Simulation summary

- orthorhombic Rb2Pt3S4 (Fmmm), O substituting for S, 1 out of 16: DD-RSH-CAM computed widest gap near the Fermi level 3.258 eV, computed gap between filled and empty levels 3.258 eV
- triclinic BaCuN (P-1), neutral O in an interstitial position, 36-atom simulation cell, with respect to the elemental phases: r2SCAN formation energy -2.20 eV
- Sc2HfZn6 (P6/mmm), (10-10) surface, 19.3 Å film: PBEsol computed band gap 0.00 eV
- C14 TiCr2 (P63/mmc), Si substituting for Cr (6-fold site), 1 out of 24: HSE12s density of states within about 0.4 eV of the Fermi level 0.513 states/eV per atom
- Y3Pt2AgIn3 (P-62m): MACE-MPA-0 (machine-learned potential) shear modulus (Hill average) 37.54 GPa, Young's modulus (Hill average) 98.57 GPa, elastic constant C11 136.4 GPa, elastic constant C12 53.28 GPa, elastic constant C13 76.53 GPa, elastic constant C33 105.1 GPa
- tetragonal MnRu2As (P4/mmm), neutral As-on-Mn antisite defect, 32-atom supercell: r2SCAN density of states within about 0.4 eV of the Fermi level 0.534 states/eV per atom, spin polarisation near the Fermi level 59.73 %, net spin moment of the cell 27.41 μB, largest spin moment on one atom 3.766 μB
- tetragonal CaRh2GeP (100) surface (I4mm), 4.0 Å thick: PBEsol work function 4.16 eV
- rhombohedral RbTlI2 (10-10) surface (R-3m), 7.2 Å thick: r2SCAN mean distance to the nearest neighbour 3.385 Å, distance between the film's outermost nuclei 7.090 Å, shortest distance between two atoms 3.167 Å
- rhombohedral Ca3GeN3 (R-3): RS-DDH computed gap between filled and empty levels 1.492 eV
- rhombohedral ordered AlP0.5As0.5 (R3), Ge substituting for Al (site 3 of 4), 1 out of 16: r2SCAN net spin moment of the cell 1 μB, largest spin moment on one atom 0.114 μB
- monoclinic MnTa2S6 (C2/m), 2D form, 1L: rVV10 magnetic moment 0.12 μB per atom
- tetragonal ZrTi2Fe2Cu (I4mm): r2SCAN density 7.029 g/cm³, mean distance to the nearest neighbour 2.598 Å, lattice constant a 4.261 Å, lattice constant c 18.85 Å, mean distance from Zr to its 8 nearest neighbours 2.683 Å, mean distance from Ti to its 8 nearest neighbours 2.632 Å
- YTi2Rh2 (I4/mmm), (100) surface, 8.4 Å film: HSE06 computed band gap 0.00 eV
- trigonal HfZr3Se6Te2 (P3m1), Sb substituting for Se (site 2 of 6), 1 out of 24: r²SCAN+D3(BJ) lattice constant a 3.825 Å, mean distance from the doped site to its 3 nearest neighbours 2.846 Å, change in volume per atom -0.054 %
- monoclinic Ge5Si2C9 (Pm), neutral C vacancy (site 1 of 9), 32-atom simulation cell, with respect to the elemental phases: HSE06 (remark: doubtful: it includes the strain energy of another functional's geometry) formation energy 0.15 eV
- trigonal RuTlTeO6 (P312), neutral He in an interstitial position, 27-atom simulation cell, with respect to the elemental phases: BEEF-vdW (remark: doubtful: it includes the strain energy of another functional's geometry) formation energy 0.96 eV
- monoclinic Si7C5 (Pm), neutral C vacancy (site 1 of 5), 48-atom supercell: HISS density of states within about 0.4 eV of the Fermi level 0.132 states/eV per atom
- orthorhombic FeCoSi (010) surface (Pnma), 5.6 Å thick: PBEsol mean distance to the nearest neighbour 2.339 Å, distance between the film's outermost nuclei 4.152 Å, shortest distance between two atoms 2.295 Å
- monoclinic Li2SnGeS4 (Cm): r2SCAN lattice constant a 8.332 Å, lattice constant b 9.195 Å, lattice constant c 5.953 Å
- SrScPt2In (I-4m2), neutral Pt vacancy, 25-atom cell, from the pure elements: PET-OMAD-S (machine-learned potential) formation energy 2.37 eV
- tetragonal LaRh2B2N (I4/mmm): r2SCAN volume 12.6 Å³ per atom
- spinel ZnGa2O4 (Fd-3m), Ti substituting for Zn, 12.5% Ti: PBEsol (remark: doubtful: the moment doesn't fit the electron count, so bands are partly filled on this k-mesh) net spin moment of the cell 1.284 μB, largest spin moment on one atom 0.752 μB
- Al2TeSe, sheet: PBEsol electron affinity 3.39 eV
- monoclinic Mn2Sn3O8 (C2/m), P substituting for O (next to 3 Sn), 1 out of 16: PBEsol substitution energy 3.81 eV
- tetragonal ScNiCu (110) surface (I4mm), 4.5 Å thick: HSE06 computed band gap 0.00 eV
- tetragonal InGa2AlAs4 (P-42m), Mg substituting for In, 1 out of 4: r2SCAN lattice constant a 5.766 Å, lattice constant c 5.776 Å, mean distance from the doped site to its 4 nearest neighbours 2.549 Å, change in volume per atom -0.533 %
- tetragonal ordered Mg2In2.5Ga0.5 (101) surface (P4/mmm), 12.8 Å thick: PBEsol (remark: doubtful: the cells may differ in a second way, such as a distortion that only some of them made, so their differences needn't come from the stated change) density of states within about 0.2 eV of the Fermi level 0.427 states/eV per atom
- monoclinic TeS2 (C2), 2D form, 2 monolayers: LDA hole mass (harmonic mean over directions) 1.236 m_e
- tetragonal MoNiCu2 (P4mm): HSE06 computed band gap 0.00 eV
- monoclinic Y3Sc2GaN6 (Cm), neutral N vacancy (next to 1 Sc and 5 Y), 36-atom simulation cell, with respect to the elemental phases: r²SCAN+SOC formation energy 4.22 eV
- monoclinic Ga2SeTe2 (010) surface (Cc), 14.0 Å thick: PBEsol surface energy 0.46 J/m²
- pseudolyonsite (Cu3V2O8), Fe substituting for Cu (site 2 of 2), 1 out of 6: HSE06 (remark: not the ground state; doubtful: the cells may be in different spin or electronic states, so their differences needn't come from the stated change) computed widest gap near the Fermi level 1.669 eV, computed gap between filled and empty levels 0.587 eV, net spin moment of the cell 3 μB; vs measured: undoped Cu3V2O8 (P-1): band gap 2.18 eV (powder, diffuse reflectance)